First-principles data

NaCl-type KBr, (001)-oriented surface, slab thickness = 19.7 Å; WC; electron affinity 1.59 eV [experimental value: KBr (Fm-3m): electron affinity 0.9 eV (published photoelectric threshold minus luminescence-excitation gap)]
CdHg4ZnS6 (Cm, No. 8), (010)-oriented surface, slab thickness = 18.4 Å; r2SCAN meta-GGA; electron affinity 5.13 eV
BaYAgSe3 (Cmcm), (110) surface, 8.1 Å film; DFT-LDA; electron affinity 3.03 eV
BaZnTiSe4 (P4/nbm), (100) surface, 4.1 Å film; r2SCAN meta-GGA; electron affinity 3.54 eV
Cs2MgBr4 (I4/mmm), (100) surface, 8.0 Å film; DFT (PBEsol); electron affinity 2.08 eV
GeAsSe, ultrathin sheet; HSE06 hybrid DFT; electron affinity 3.85 eV
Cs2SnBrI3 (Immm, No. 71), (100)-oriented surface, slab thickness = 8.6 Å; r2SCAN meta-GGA; electron affinity 3.15 eV
MgZnTe2 (I-42d), (110) surface, 15.5 Å film; r²SCAN+rVV10; electron affinity 3.20 eV
Cd2In2O5 (R3m, No. 160), (11-20)-oriented surface, slab thickness = 3.5 Å; HSEsol+SOC; electron affinity 4.43 eV
InSb2Se (P-1, No. 2), (100)-oriented surface, slab thickness = 8.0 Å; HSE06 hybrid DFT; electron affinity 4.36 eV
thortveitite-type Sc2Ge2O7 (C2/m, No. 12), (110)-oriented surface, slab thickness = 5.1 Å; HSEsol; electron affinity 2.78 eV
Mg2Zn3Se4Te (R3m, No. 160), (11-20)-oriented surface, slab thickness = 8.2 Å; SOGGA; electron affinity 3.64 eV
BaV2F12 (P1, No. 1), ultrathin sheet, 1L nanosheet; vdW-DF; electron affinity 6.78 eV
Cs4KAu5 (P4/mmm), (110) surface, 8.8 Å film; WC; electron affinity 2.58 eV
CaYCuTe3 (P2_1/m, No. 11), (010)-oriented surface, slab thickness = 8.4 Å; DFT-LDA; electron affinity 3.75 eV
Li3NbO4 (I4/mmm, No. 139), (100)-oriented surface, slab thickness = 4.1 Å; r2SCAN meta-GGA; electron affinity 2.23 eV